{"compound": "AgH6Rb2Rh", "space_group": "P-3m1, No. 164", "system": "-3% biaxial strain in the (0001) plane", "method": "mBEEF", "ΔE vs. the undeformed cell [meV atom⁻¹]": 5.716, "average of the two in-plane principal stresses (tension taken as positive) [GPa]": -1.709}
{"compound": "CrF3O3Rb3", "space_group": "R3, No. 146", "method": "DFT (PBEsol)", "mean atomic volume [Å3/atom]": 18}
{"compound": "Al3GaN4", "space_group": "Amm2, No. 38", "method": "hybrid DFT (HSE06)", "calculated energy band gap [eV]": 4.5, "experiment": "Al0.75Ga0.25N (alloy, wurtzite, P63mc): band gap = 5.25 eV (film, 300 K, deep-UV photoluminescence)"}
{"compound": "HgIn4P4Se", "space_group": "R3m", "method": "GAM", "mean atomic volume [Å3/atom]": 27}
{"compound": "In3NP2", "space_group": "I-4m2, No. 119", "method": "r2SCAN+D3(BJ)", "remark": "doubtful: it includes the strain energy of another functional's geometry", "ΔE_f [eV per atom]": -0.2}
{"compound": "Mg2Cd2TeS3", "space_group": "Pm", "method": "DFT (r2SCAN)", "ΔE_f [eV per atom]": -1.0}
{"compound": "CuGaSe4Sn", "space_group": "I-4, No. 82", "method": "DFT (r2SCAN)", "softest optical mode frequency at q = 0 (negative if unstable) [cm⁻¹]": 68.36, "κ_l,avg (300 K) [W/(m K)]": 5.398, "phonon thermal conductivity perpendicular to the c-axis at 300 K [W/(m K)]": 4.814, "c-axis lattice thermal conductivity at 300 K [W/(m K)]": 6.566, "mean κ_lat of the monoisotopic crystal at T = 300 K [W/(m K)]": 5.498}
{"compound": "Al2Mo3Nb2Ta", "space_group": "C2, No. 5", "method": "r2SCAN+D3(BJ)-ATM", "ΔE_f [eV per atom]": -0.3}
{"compound": "Cu2SnTe3", "space_group": "Imm2, No. 44", "system": "at 6 GPa", "method": "DFT (r2SCAN)", "softest optical mode frequency at q = 0 (negative if unstable) [cm⁻¹]": 39.30}
{"compound": "La3In2Ga", "space_group": "P-3m1", "system": "+0.75% uniaxial strain along [11-20]", "method": "DFT (PBEsol)", "mean atomic volume [Å3/atom]": 28}
{"compound": "Br2CdFTl", "space_group": "P2_1/m, No. 11", "method": "r2SCAN+rVV10", "unit-cell parameter a [angstrom]": 7.938, "cell length b [angstrom]": 4.045, "c-axis lattice parameter [angstrom]": 8.785, "theoretical density [g/cm^3]": 6.157, "mean nearest-neighbour (NN) spacing [angstrom]": 2.505, "∠(a, c) of the conventional cell [degrees]": 108.6}
{"compound": "V2RhC", "space_group": "R-3m", "method": "DFT (PBEsol)", "remark": "without LO-TO splitting", "highest optical phonon frequency at Γ [cm⁻¹]": 736}
{"compound": "Al3AsBP3", "space_group": "Pmm2, No. 25", "method": "hybrid DFT (HSE06)", "m_e* [m0]": 0.37}
{"compound": "Ba3Ga4O9", "space_group": "R-3m, No. 166", "method": "DFT (r2SCAN)", "softest optical mode frequency at q = 0 (negative if unstable) [cm⁻¹]": -71.70, "mean electronic dielectric constant ε_∞": 4.366, "directionally averaged long-wavelength refractive index": 2.090, "n_e − n_o": 0.051}
{"compound": "BaSeSnTe", "space_group": "Pmm2, No. 25", "method": "DFT (PBEsol)", "softest optical mode frequency at q = 0 (negative if unstable) [cm⁻¹]": 19.50}
{"compound": "Ag2PbGeCl6", "space_group": "R3", "method": "EV93", "remark": "doubtful", "harmonic average of the effective mass of holes over crystal directions [m0]": 5.432}
{"compound": "double perovskite Ba2O6ScTa", "space_group": "Fm-3m, No. 225", "method": "r2SCAN+D3(BJ)-ATM", "mean electronic dielectric constant ε_∞": 4.555, "directionally averaged long-wavelength refractive index": 2.134, "n_e − n_o": 0.000}
{"compound": "Ga3PBi2", "space_group": "P3m1", "method": "hybrid DFT (HSE06)", "calculated energy band gap [eV]": 0.0}
{"compound": "SeZr", "space_group": "P-6m2, No. 187", "system": "on the lattice of ZrTe", "method": "LDA+SOC", "density of electronic states g(E) within roughly 0.2 eV on either side of the Fermi level [states/eV per atom]": 0.176, "mean magnitude of the group velocity on the Fermi surface [10⁵ m/s]": 2.329}
{"compound": "MgBe2ZnSeS3", "space_group": "Cm", "method": "DFT (PBEsol)", "m_e* [m0]": 0.42}
{"compound": "PRuY2", "space_group": "Amm2, No. 38", "method": "DFT (PBEsol)", "density of electronic states g(E) within roughly 0.2 eV on either side of the Fermi level [states/eV per atom]": 0.540, "mean magnitude of the group velocity on the Fermi surface [10⁵ m/s]": 3.332, "Hill shear modulus [GPa]": 46.27, "aggregate Young's modulus Y (VRH) [GPa]": 120.9, "ħω_p (directional average) [eV]": 2.973, "direction-averaged ρλ [10⁻¹⁶ Ω m²]": 21.75}
{"compound": "CrIrTa2", "space_group": "P4/mmm, No. 123", "method": "DFT (r2SCAN)", "softest optical mode frequency at q = 0 (negative if unstable) [cm⁻¹]": 109.9}
{"compound": "cesium orthoborate", "space_group": "P6_3/m, No. 176", "method": "r2SCAN+D3(BJ)-ATM", "remark": "doubtful: it includes the strain energy of another functional's geometry", "ΔE_f [eV per atom]": -2.1}
{"compound": "MoRh", "space_group": "P4/mmm, No. 123", "method": "MACE-MPA-0 (machine-learned potential)", "softest optical mode frequency at q = 0 (negative if unstable) [cm⁻¹]": 115.0}